NaNbS2 in P63/mmc was studied in PBEsol, where its G<sub>H</sub> equals 52.93 GPa, its VRH-averaged elastic modulus E equals 131.0 GPa, its second-order elastic constant C<sub>11</sub> equals 173.2 GPa, its second-order elastic constant C<sub>12</sub> equals 52.07 GPa and its second-order elastic constant C<sub>13</sub> equals 39.53 GPa.
AlBP2 in P3m1 (-1.5% uniaxial strain along [1-100]) was studied in PBEsol, where its G<sub>H</sub> equals 72.97 GPa, its VRH-averaged elastic modulus E equals 179.9 GPa, its E<sub>strain</sub> equals 2.111 meV atom⁻¹, its stress along the uniaxial loading direction (positive for tension) equals -2.853 GPa, its Poisson's ratio (Hill) equals 0.233 and its aggregate compressional wave velocity V<sub>P</sub> equals 8.883 km s⁻¹.
Experiment gives CdTe (F-43m) at ambient pressure a shear modulus of 13.9 GPa (polycrystal). Experiment gives CdTe (cubic, F-43m) at ambient pressure a Young's modulus of 36.52 GPa. Within PBEsol, hexagonal CdTe (P = 3 GPa) is found to have a G<sub>H</sub> of 11.91 GPa, a VRH-averaged elastic modulus E of 33.33 GPa, a second-order elastic constant C<sub>11</sub> of 71.57 GPa, a second-order elastic constant C<sub>12</sub> of 49.51 GPa and a second-order elastic constant C<sub>13</sub> of 42.47 GPa.
SnInAu<sub>2</sub> in #187 was studied in MACE-MPA-0 (machine-learned potential), where its G<sub>H</sub> equals 13.36 GPa, its VRH-averaged elastic modulus E equals 37.61 GPa, its second-order elastic constant C<sub>11</sub> equals 79.06 GPa, its second-order elastic constant C<sub>12</sub> equals 65.55 GPa, its second-order elastic constant C<sub>13</sub> equals 51.92 GPa and its second-order elastic constant C<sub>33</sub> equals 114.6 GPa.
In the lab, Ge (Fd-3m) shows a shear modulus of 54.5 GPa (isotropic aggregate from single-crystal elastic constants). In the lab, Ge (Fd-3m) at ambient pressure shows a Young's modulus of 132 GPa, a C12 of 48.23 GPa (single crystal, 298 K) and a Poisson's ratio of 0.207 (isotropic average of measured elastic constants). In the lab, Ge (cubic, Fd-3m) at ambient pressure shows a C11 of 128.5 GPa (298 K) and a C44 of 67 GPa (single crystal, 298 K, adiabatic). Within PET-OMAD-S (machine-learned potential), Ge (P = 1.5 GPa) is found to have a G<sub>H</sub> of 39.73 GPa, a VRH-averaged elastic modulus E of 100.5 GPa, a second-order elastic constant C<sub>11</sub> of 109.2 GPa, a second-order elastic constant C<sub>12</sub> of 52.13 GPa, a second-order elastic constant C<sub>44</sub> of 49.57 GPa and a Poisson's ratio (Hill) of 0.265.
Pb<sub>2</sub>BaP<sub>2</sub> in #164 was studied in PET-OMat-S+D3(BJ) (machine-learned potential), where its G<sub>H</sub> equals 9.63 GPa, its VRH-averaged elastic modulus E equals 26.65 GPa, its second-order elastic constant C<sub>11</sub> equals 56.43 GPa, its second-order elastic constant C<sub>12</sub> equals 52.01 GPa, its second-order elastic constant C<sub>13</sub> equals 22.24 GPa and its second-order elastic constant C<sub>33</sub> equals 48.55 GPa.
Within PBEsol, HfSiC<sub>2</sub> in #156 is found to have a G<sub>H</sub> of 61.55 GPa, a VRH-averaged elastic modulus E of 165.0 GPa, a second-order elastic constant C<sub>11</sub> of 286.6 GPa, a second-order elastic constant C<sub>12</sub> of 102.2 GPa and a second-order elastic constant C<sub>13</sub> of 133.7 GPa.
Within PBEsol, Al<sub>2</sub>PAs in #160 is found to have a G<sub>H</sub> of 42.42 GPa, a VRH-averaged elastic modulus E of 108.0 GPa, a second-order elastic constant C<sub>11</sub> of 144.0 GPa, a second-order elastic constant C<sub>12</sub> of 51.17 GPa and a second-order elastic constant C<sub>13</sub> of 42.19 GPa.